First-principles data

(10-10)-oriented vanadium monoselenide surface (P63/mmc), 12.7 Å film / PBE / WF 4.52 eV
In2PAs (Pm), neutral P-on-In antisite (site 6 of 6), 24-atom cell / PBEsol / mean outward relaxation of the nearest neighbours around the defect -0.137 angstrom / maximum host-atom displacement 0.222 angstrom
CsRbKCrF6 (F-43m), point defect Va_{Rb}^{0}, 40-atom cell / PBEsol / calculated widest band gap in the vicinity of the Fermi level 2.360 eV / calculated highest occupied to lowest unoccupied eigenvalue gap 0.000 eV
arsenic triselenide (P21/c), 2D sheet, 1 layer / HSEsol / calculated bandgap energy 2.21 eV; vs lab value: bulk As2Se3 (P21/c): band gap = 2.1 eV (crystalline)
(001)-oriented face-centered cubic rhodium surface, 23.0 Å film / LDA / calculated bandgap energy 0.00 eV; vs lab value: bulk Rh (Fm-3m): band gap = 0 eV (a metal, no gap)
PtPdSe3S (P21), point defect Va_{Se}^{0} (site 3 of 3), 24-atom cell / rev-vdW-DF2 / mean outward relaxation of the nearest neighbours around the defect -0.223 angstrom / maximum host-atom displacement 0.660 angstrom
PtNiAl2 (Pmn21) / PET-OMAD-S (machine-learned potential) / cell volume per atom 13.6 Å³/atom
silver, (0001) thin film, about 7 Å thick, with Au for the outermost Ag / RPBE / electronic DOS in a window of about ±0.2 eV centered on the Fermi energy 0.308 states/eV per atom
YPtGa (P-62m) / SevenNet-l3i5 (machine-learned potential) / E_f -1.10 eV atom⁻¹
Sn2PtS6 (P-3m1), point defect N_{S} (site 1 of 3), 1 in 24 / LDA (remark: doubtful) / total magnetic moment per cell 1 Bohr magnetons
Ti2Sn2MoSe10 (C2), 2D sheet, 1 layer / LDA / WF 5.61 eV
Bi3SbSe3Te3 (Pm), 2D sheet, 1 layer / PBE0@PBE (remark: doubtful) / ionization energy 6.34 eV
La3Pd2 (R-3) / rSCAN (remark: doubtful: it includes the strain energy of another functional's geometry) / E_f -0.68 eV atom⁻¹
LiCuBr2 (Pmn21), Cd substituting for Cu, 25% Cd / PBEsol (remark: doubtful) / cell parameter along the b axis 6.982 angstrom / volume change per atom 4.718 %
Sn2GeSi (R3m), Ga substituting for Sn (next to 1 Si and 3 Sn), 1 in 14 / PBE / electronic DOS in a window of about ±0.4 eV centered on the Fermi energy 0.200 states/eV per atom
Na3Li5Se4 (P-43m) / r²SCAN+D3(BJ) / E_f -1.34 eV atom⁻¹
rock salt yttrium nitride (Fm-3m) / PET-OMAD-S (machine-learned potential) / cell volume per atom 14.3 Å³/atom; vs lab value: volume = 14.50 Å³/atom (diffraction)
Bi2OS2 (P4/nmm), 2D sheet, 1 layer / LDA / electron band mass 0.12 m_e
(11-20)-oriented AgBiAsI surface (P3m1), 4.3 Å film / WC (remark: doubtful: it includes the strain energy of another functional's geometry) / γ_surf 0.36 J/m2
YNi2Si2 (I4/mmm), (100) surface, 7.9 Å film / LDA / γ_surf 2.19 J/m2
CaSnO3 (I4/mcm) / SevenNet-l3i5+D3(BJ) (machine-learned potential) / cell volume per atom 12.8 Å³/atom; vs lab value: CaSnO3 (Pm-3m): volume = 10.97 Å³/atom (diffraction)
HfZrGe2O8 (C2), neutral F interstitial, 24-atom cell / r2SCAN / total magnetic moment per cell 1 Bohr magnetons / largest on-site spin moment 0.262 Bohr magnetons
iron telluride (Cmme), point defect In_{Fe}, under -2.4% of biaxial strain in the (001) plane, 1 in 16 / rev-vdW-DF2 / substitutional energy 1.51 eV
BaCaF4 (R-3m), (11-20) surface, 6.3 Å film / PBE / γ_surf 0.39 J/m2